Calculated properties

Q: What does HSE06+D3(BJ) give for Hf1 S2 Te2 Zr1 (Cm, No. 8) (remark: doubtful: the gap is so narrow that the bands may be crossed or inverted)?
A: The theoretical band gap is 0.06 eV.

Task: estimate the OFR2 result for ordered InP0.25Sb0.75 (R3m, No. 160) (biaxially strained by -3% in the (0001) plane).
Answer: theoretical band gap 0.00 eV

Task: estimate the OFR2 result for C1 Ge1 Sn2 (P63mc, No. 186) (biaxially strained by -3.6% in the (10-10) plane).
Answer: theoretical band gap 0.00 eV

Q: What does DFT (LDA) give for Ca3Al (Pm-3m)?
A: The theoretical band gap is 0.00 eV.

Q: What does HISS give for Mg5 Sc3 (I4/mmm, No. 139)?
A: The theoretical band gap is 0.00 eV.

Q: What does PBEsol+SOC give for CuSeO3 (P-1) (at 6 GPa) (remark: not the ground state)?
A: The theoretical band gap is 0.00 eV.
In the lab, CuSeO3 (phase not stated) at ambient pressure shows a band gap of 3.9 eV.

Q: What does HSE12s give for C2 Ge1 Pb5 (R3m, No. 160)?
A: The theoretical band gap is 0.00 eV.

Q: What does DFT (PBEsol) give for rhombohedral perovskite lanthanum aluminium oxide (biaxially strained by +2.4% in the (10-10) plane)?
A: The theoretical band gap is 3.74 eV.
In experiments on unstrained LaAlO3 (perovskite, R-3c), the band gap is 5.6 eV.

Q: What does HISS give for pyrite-type magnesium dioxide (biaxially strained by -4.5% in the (001) plane)?
A: The theoretical band gap is 8.04 eV.
Measurements on MgO2 (Pa-3) find an optical gap of 4.41 eV (nanostructure, UV-Vis absorption).

Q: What does hybrid DFT (HSE06) give for Al1 Mo2 Ru1 (P4mm, No. 99) (in the Mo2RuCu lattice)?
A: The theoretical band gap is 0.00 eV.

Task: estimate the HSEsol result for Al1 As2 Na3 (Ibam, No. 72).
Answer: theoretical band gap 1.58 eV

Q: What does vdW-DF3-opt1 give for Pt3 S3 Se5 Ti1 (Pm, No. 6) (in the ZrPt3S3Se5 lattice) (remark: doubtful: the gap is so narrow that the bands may be crossed or inverted)?
A: The theoretical band gap is 0.10 eV.